DFT results

A dilute solid solution of iron in half-Heusler BiNiZr was studied in r2SCAN meta-GGA (remark: it replaces Bi; with a chemical potential of -0.38 eV for the replaced atom), where its E_sol relative to the pure solute element equals -1.28 eV. A neutral oxygen-site vacancy in tetragonal Ti2MgO4 (space group I41/a) (O-rich) was studied in r2SCAN+U, where its energy of formation equals 6.49 eV. Br_i diffusion in GaN (singly positive) was studied in RPA+ on HSE06's orbitals (remark: In r2SCAN a form with the displaced host atom further from the guest, or the host further rearranged, lies up to 0.2 eV below the lowest compact form; this method missed its lab check), where its (0 0 1) in-plane migration barrier equals 1.07 eV. Within r2SCAN meta-GGA, a (100)-oriented surface of tetragonal Ga6AuCa (space group P4/mmm) (outermost layer 4 Ga, subsurface CaAuGa2 and, on the other side, outermost layer CaAuGa2, subsurface 4 Ga) is found to have an average surface formation energy of 0.72 J m-2 and a mean tensile surface stress τ (in-plane average) of 2.5 N/m. A (02-21)-oriented surface of AlPO4-31 (space group R-3) (outermost layer half a layer of O, subsurface O, half a layer of O and O, from the bulk band edges) was studied in r2SCAN meta-GGA, where its electron affinity equals 3.01 eV. Ga vacancy in GaAl3O6 (space group P-1) was studied in r2SCAN with HSE06 band edges (remark: further charges may be stable), where its zero-phonon line energy E_ZPL for capture of a hole by the defect with charge -3 equals 3.08 eV, its relaxation energy E_rel (hole capture, initial charge -3) equals 0.74 eV, its average phonon energy for hole capture in charge state -3 equals 70 meV, its lower-bound Huang-Rhys factor for capture of a hole by the defect with charge -3 equals 10.5, its classical hole capture barrier (q = -3) equals 1.85 eV and its luminescence peak if a centre of charge -3 captures a hole radiatively equals 2.34 eV. Within HSE06 hybrid DFT, a hafnium-site vacancy in ferroelectric orthorhombic HfO2 (remark: v_Hf can rearrange into a lower defect) is found to have a metastable triple acceptor level (2-/3-) above E_v of 2.12 eV and a metastable triple acceptor level (2-/3-) below E_c of 3.97 eV. The (111) surface of HfZrO4 (space group P4/nbm) (ending in O over 2 O, from the bulk band edges) was studied in HSE06 hybrid DFT, where its valence band maximum below the vacuum level equals 8.25 eV. Zr on Ho's site in CsHoZnTe3 (space group Cmcm) was studied in r2SCAN+rVV10 with HSE06 band edges, where its zero-phonon line energy E_ZPL for capture of a hole by the defect with charge 0 equals 1.16 eV, its relaxation energy E_rel (hole capture, initial charge 0) equals 0.22 eV, its average phonon energy for hole capture in charge state 0 equals 17 meV, its lower-bound Huang-Rhys factor for capture of a hole by the defect with charge 0 equals 13.0, its classical hole capture barrier (q = 0) equals 1.00 eV and its luminescence peak if a centre of charge 0 captures a hole radiatively equals 0.94 eV. A random alloy of Ni2Si0.625Ge0.375O4 (space group Fd-3m) was studied in r2SCAN+U, where its average nearest-neighbor distance d(Si–O) equals 1.66 Å and its average nearest-neighbor distance d(Ge–O) equals 1.77 Å. Gallium-site magnesium in beta-Ga2O3 was studied in PBE0, where its donor level (1+/0) above E_v equals 0.77 eV and its acceptor level (0/1-) above E_v equals 1.18 eV. In the lab, Ga2O3 (β, C2/m) shows a defect level above the valence band of 1.05 eV (for Mg, acceptor, peak specific to Mg doping, approximate, PICTS). Within r2SCAN meta-GGA, a (010)-oriented surface of monoclinic In2ZnAg2S5 (space group Cm) (outermost layer In2ZnAg2S5, subsurface In2ZnAg2S5) is found to have a surface energy γ of 0.48 J m-2. A beryllium-site vacancy in tetragonal BeZn3S4 (space group I-42m) was studied in HSE06 hybrid DFT (remark: further charges may be stable), where its transition level (2+/0) above E_v equals 0.56 eV, its transition level (2+/0) below E_c equals 3.44 eV, its transition level (0/2-) above E_v equals 1.18 eV and its transition level (0/2-) below E_c equals 2.82 eV. Within r2SCAN meta-GGA, a dilute solid solution of arsenic in monoclinic Ir2BaSi2 (space group P21/c) (remark: it replaces Si) is found to have a heat of solution ΔH_sol at the solubility limit of 0.14 eV and a solute misfit volume of 2.7 Å³ per solute atom. Hafnium-site niobium in monoclinic HfTl2Se3 (space group P21/m) (in the growth that favours it most) was studied in r2SCAN+rVV10 with HSE06 band edges, where its defect formation energy ΔH_D,q (q = +1, E_F = E_V) equals 0.47 eV, its defect formation energy ΔH_D,q (q = 0, E_F = E_V) equals 0.65 eV, its defect formation energy ΔH_D,q (q = -1, E_F = E_V) equals 1.29 eV, its defect formation energy ΔH_D,q (q = -2, E_F = E_V) equals 2.25 eV and its defect formation energy ΔH_D,q (q = -3, E_F = E_V) equals 3.61 eV. N on O's site in BaGeTeO6 (space group P312) was studied in r2SCAN with HSE06 band edges, where its zero-phonon line energy E_ZPL for capture of a hole by the defect with charge -1 equals 2.98 eV, its relaxation energy E_rel (hole capture, initial charge -1) equals 1.16 eV, its average phonon energy for hole capture in charge state -1 equals 59 meV, its lower-bound Huang-Rhys factor for capture of a hole by the defect with charge -1 equals 19.7, its classical hole capture barrier (q = -1) equals 0.71 eV and its luminescence peak if a centre of charge -1 captures a hole radiatively equals 1.82 eV. Interstitial H in 4H-SiC (space group P63mc) was studied in HSE06 hybrid DFT, where its M_tot (q = +1) equals 0 μ_B and its M_tot (q = -1) equals 0 μ_B. Within HSE06 hybrid DFT, a (0001)-oriented surface of 2H-WS2 (space group P63/mmc) (outermost layer S, subsurface W, from the bulk band edges) is found to have an electron affinity of 3.89 eV. Experimentally, WS2 (R3m) has an electron affinity of 3.62 eV (film, 1 layer, inverse photoemission with UPS). In on Cd's site in Hg2CdZnS4 (space group I-42m) (in the growth that favours it most) was studied in r2SCAN with HSE06 band edges, where its midgap formation energy equals -0.39 eV. Within r2SCAN with HSE06 band edges, Er on Nd's site in NdEr3S6 (space group P21/m) (in the growth that favours it most) is found to have a midgap formation energy of 0.27 eV. A (110)-oriented surface of tetragonal Zn2HgMgS4 (space group I-42m) (outermost layer MgHgS2, subsurface Zn2S2, from the bulk band edges) was studied in HSE06 hybrid DFT, where its electron affinity equals 3.93 eV. orthorhombic Al2Sr2Ba (space group Cmc21) was studied in r2SCAN+rVV10, where its basal spacing of the crystal equals 12.97 Å and its minimum interatomic separation between neighbouring layers equals 4.52 Å. Within r2SCAN meta-GGA, a (110)-oriented surface of orthorhombic TiZn2O4 (space group Imma) (outermost layer half a layer of Zn, subsurface ZnTiO4, from the bulk band edges) is found to have an electron affinity of 4.10 eV. A (100)-oriented surface of triclinic Ga4Ba3O9 (space group P-1) (outermost layer O, subsurface Ba, Ba, O and O) was studied in r2SCAN meta-GGA, where its surface energy γ equals 0.68 J m-2.